1. magnesium aluminum nitride Mg3Al2N4 [C2/c, #15]: r2SCAN E_form -1.14 eV per atom
2. LiMgIrAl [F-43m]: r2SCAN E_form -0.59 eV per atom
3. Sr3LaMg8(PO4)8 [P3, #143]: PBE0 E_form -2.81 eV per atom
4. intermetallic NdMg5Ni [Cmcm, #63]: r2SCAN E_form -0.13 eV per atom
5. perovskite CaRuO3: r2SCAN E_form -2.09 eV per atom
6. gold niobium fluoride AuNbF6 [R-3, #148]: r2SCAN E_form -2.60 eV per atom
7. Li3Cd3Sn [R-3m]: r2SCAN E_form -0.29 eV per atom
8. Rh3Cu2Sb [P-62m]: r²SCAN+rVV10 E_form -0.11 eV per atom
9. Ag8GaAs7Se16 [P-1, #2]: r²SCANh E_form -0.14 eV per atom
10. Cs8Au8OsI15Br8 [Cm, #8]: r²SCAN+rVV10 E_form -0.77 eV per atom
11. β-Y5Mg24: r2SCAN E_form -0.06 eV per atom [observed: formation enthalpy -0.07773 eV/atom (calorimetry)]
12. barium europium oxide BaEuO2 [R-3m, #166]: r2SCAN E_form -2.87 eV per atom
13. sodium palladium boride NaPd3B [Pm-3m, #221]: r2SCAN E_form -0.29 eV per atom
14. DyNbO4 [C2/c]: r2SCAN E_form -3.49 eV per atom
15. aluminum selenide AlSe [R3m, #160]: r²SCAN+rVV10 E_form -0.82 eV per atom
16. α-GeTe [R3m]: r²SCAN+rVV10 E_form -0.04 eV per atom [observed: formation enthalpy -32.64 kJ/mol (298 K)]
17. palladium chromium titanium oxide PdCrTiO6 [P42nm, #102]: r²SCAN+U E_form -1.94 eV per atom
18. barium iridium silicide BaIrSi [P213, #198]: r2SCAN E_form -0.75 eV per atom
19. strontium hafnium nitride SrHf4N6 [Cmcm, #63]: r²SCANh E_form -1.84 eV per atom
20. intermetallic Ac3Pt5 [P-62m, #189]: r2SCAN E_form -1.15 eV per atom
21. Bi2SnSe4 [R-3m]: r²SCAN+rVV10 E_form -0.44 eV per atom
22. Sr5Ag2O8 [I4/mmm]: r2SCAN E_form -2.13 eV per atom
23. barium gallium selenide BaGa2Se4 [Cccm, #66]: r2SCAN E_form -1.28 eV per atom
24. NaSrCaSi4O10F [P-1]: r2SCAN E_form -3.15 eV per atom